Calculated properties

hexagonal LiO (P63/mmc), +1.6% biaxial strain in the (10-10) plane; HSE06; calculated E$_{gap}$: 4.11 eV [expt.: unstrained LiO (P63/mmc): optical gap = 3.0 eV (powder, 295 K, UV/Vis diffuse reflectance)]
CaLaPd$_2$Sb$_2$ (P$\bar{3}$m1), on the lattice of BaLaPd2Sb2; HSE06; calculated E$_{gap}$: 0.00 eV
InGeSb2 (R-3m), on the lattice of InSnSb2; r2SCAN; calculated E$_{gap}$: 0.00 eV
Na2LiAg3C6 (R32); HSE06; calculated E$_{gap}$: 3.20 eV
MnW3B8 (Fmmm); HISS (remark: not the ground state); calculated E$_{gap}$: 0.00 eV
SSe$_3$Sr$_6$Te$_2$ (C2/m); AM05; calculated E$_{gap}$: 1.84 eV
tellurium (P3$_2$21); HSE06+D3; calculated E$_{gap}$: 1.40 eV [expt.: Te (phase not stated): band gap = 0.34 eV (4.2 K)]
AuAlS2 (P42/m); HSE06+D3(BJ); calculated E$_{gap}$: 3.93 eV
Cs2ScInI4Br2 (P-1); HSE06; calculated E$_{gap}$: 2.90 eV
HfMo$_4$Zr (F$\bar{4}$3m); LDA; calculated E$_{gap}$: 0.00 eV
As$_5$BIn$_4$ (I$\bar{4}$); PBEsol (remark: doubtful: the gap is so narrow that the bands may be crossed or inverted); calculated E$_{gap}$: 0.09 eV
CaCuGe (P$\bar{6}$m2); HISS; calculated E$_{gap}$: 0.00 eV
GeSc$_2$Te$_4$ (R$\bar{3}$m), +0.5% biaxial strain in the (0001) plane; LDA; calculated E$_{gap}$: 0.64 eV
AlCdCuS$_3$ (Cm), +2% biaxial strain in the (001) plane; HSE06; calculated E$_{gap}$: 1.90 eV
SSe$_3$Si$_2$ (Cm); rVV10; calculated E$_{gap}$: 1.49 eV
FH$_2$K$_2$Rb (I4/mmm); DD-RSH-CAM; calculated E$_{gap}$: 6.96 eV
CsF$_6$InZn (P312); HSE06; calculated E$_{gap}$: 6.74 eV
niobium gallium carbide MAX phase (P6$_3$/mmc); MS0; calculated E$_{gap}$: 0.00 eV
AgCsRbSb (Ama2); HSE06; calculated E$_{gap}$: 1.79 eV
Mo$_4$SSe$_5$Te$_2$ (P1); TASK; calculated E$_{gap}$: 1.01 eV
Sc2Se3 (R-3m); rev-vdW-DF2; calculated E$_{gap}$: 1.11 eV [expt.: Sc2Se3 (Fddd): band gap = 2.13 eV]
CdMg$_3$O$_4$ (Cmmm), at 10 GPa; r2SCAN+rVV10; calculated E$_{gap}$: 3.34 eV
AlGaN$_3$Sc (Imm2), at 7.5 GPa; GW (G0W0@r2SCAN); calculated E$_{gap}$: 3.10 eV
Mg$_3$S$_3$SeZn (R3m), +1.5% biaxial strain in the (11-20) plane; sX-LDA; calculated E$_{gap}$: 2.65 eV
Cd$_2$HgSeTe$_2$ (C2); HSE06; calculated E$_{gap}$: 0.97 eV
BaCa2Br6 (P-31m); HISS; calculated E$_{gap}$: 6.46 eV
Rb2InBiI6 (R3), at 2 GPa; DSH; calculated E$_{gap}$: 1.35 eV
AlSbTeZn (R3m); TPSSh; calculated E$_{gap}$: 1.89 eV
cubic gallium phosphide; HSE06; calculated E$_{gap}$: 2.30 eV [expt.: band gap = 2.25 eV (zincblende, indirect)]
NaO$_2$Rh (R3m); HSE06; calculated E$_{gap}$: 3.15 eV [expt.: NaO2Rh (R-3m): band gap = 1.8 eV (298 K, UV-vis diffuse reflectance)]
N$_5$Sc$_4$Y (I4/m); LC-ωPBE; calculated E$_{gap}$: 5.58 eV
CuPd$_2$ (I4/mmm), on the lattice of Au2Cu; HSE06; calculated E$_{gap}$: 0.00 eV